Calculated properties

Formula  Symmetry  System  Theory  Remark  Result  measured
vanadium monosulfide  Pnma, no. 62  -  PET-OMat-S (machine-learned potential)  -  volume 13.6 Å³/atom  volume = 14.11 Å³/atom (diffraction)
TaYSe4  C2/c, no. 15  -  DFT (r2SCAN)  -  volume 25.0 Å³/atom  -
SrAgIn2Sn  I4mm  -  BEEF-vdW  doubtful: it includes the strain energy of another functional's geometry  formation energy -0.28 eV/atom  -
Y2IrRh  Fm-3m  Au substituting for Ir, 1 in 8  vdW-DF2  -  substitution energy 0.28 eV  -
Ag4Zr4Si5Ge3  I-42m, no. 121  -  PET-OMAD-S (machine-learned potential)  -  transverse speed of sound in a polycrystal 3.103 km/s; elastic Debye temperature 400.1 K  -
CoNi2RuCu3  Imm2  -  PBEsol+DMFT  -  largest lasting moment of a d shell in the paramagnet 1.247 μB; largest instantaneous moment of a d shell 1.710 μB; mass enhancement of the quasiparticles 2.559  -
Co2Fe3Mn  Cmmm, no. 65  -  MEAM (force field)  -  lowest optical phonon at the zone centre (negative if imaginary) 96.13 cm⁻¹  -
ordered In0.125Al0.875As  Pmm2, no. 25  neutral As-site vacancy (site 2 of 6), 32-atom cell, chemical potentials of the pure elements  DFT-LDA  doubtful: it includes the strain energy of another functional's geometry  formation energy 4.40 eV  -
SnCu3Sb  P21/m, no. 11  -  optB88-vdW  -  theoretical band gap 0.00 eV  -
CuPtFe(010) surface  Imm2, no. 44  film thickness 9.1 Å  HISS  -  theoretical band gap 0.00 eV  -
FePtNi  -  (100) film, about 8 Å thick (on the ordered crystal's own axes)  DFT (PBEsol)  -  density of states within about 0.2 eV of the Fermi level 0.989 states/eV per atom; spin polarisation near the Fermi level -63.28 %; largest spin moment on one atom 3.031 μB  -
NiRuMo2  I4/mmm, no. 139  -  PET-OMat-S (machine-learned potential)  -  formation energy 0.00 eV/atom  -
Fe2YGeP  I4mm, no. 107  -  DFT (PBEsol)  -  lattice constant a 3.884 Å; lattice constant c 9.612 Å; density 6.969 g/cm³; mean distance to the nearest neighbour 2.376 Å; shortest distance between two atoms 2.185 Å  -
IrSn2  Fm-3m  Ti substituting for Sn, 1 in 16  DFT (r2SCAN)  -  density of states within about 0.4 eV of the Fermi level 0.411 states/eV per atom  -
calcium metaplumbate(100) surface  Pnma, no. 62  film thickness 11.8 Å  r2SCAN+rVV10  -  ionization energy 6.51 eV  -
ordered Si0.5Ge0.1875Sn0.3125  P1, no. 1  B-on-Si substitution (site 5 of 8), 1 out of 16  DFT (r2SCAN)  -  substitution energy 0.80 eV  -
FrHClBr  Pm, no. 6  neutral Br-site vacancy, periodic cell with 32 atoms  DFT (r2SCAN)  -  net spin moment of the cell 1 μB; largest spin moment on one atom 0.583 μB  -
Hf4BN2  Cmcm  -  DFT (r2SCAN)  -  density of states within about 0.4 eV of the Fermi level 0.333 states/eV per atom  -
Sc5Sb4Se(001) surface  Immm, no. 71  film thickness 10.1 Å  DFT (r2SCAN)  -  mean distance to the nearest neighbour 2.858 Å; distance between the film's outermost nuclei 8.478 Å; shortest distance between two atoms 2.786 Å  -
Mo3N2  R-3c  (10-11) surface, 8.3 Å film  r2SCAN+SOC  -  work function 4.04 eV  -
BeMn3Se4  P-43m, no. 215  -  hybrid DFT (HSE06)  not the ground state  net magnetic moment 1.88 μB/atom  -
W2MoTaSe8  Pmm2, no. 25  -  r2SCAN+rVV10  doubtful: it includes the strain energy of another functional's geometry  energy of mixing from TaW3Se8 and TaMo3Se8 in the Pmm2 structure -1.041 meV/atom  -
ordered WS1.5Se0.5  Pc, no. 7  neutral W interstitial, 48-atom cell, chemical potentials of the pure elements  r2SCAN+D3(BJ)-ATM  -  formation energy 5.12 eV  -
Ni2Sc2Si  C2/c, no. 15  -  hybrid DFT (HSE06)  -  density of states within about 0.2 eV of the Fermi level 0.451 states/eV per atom  -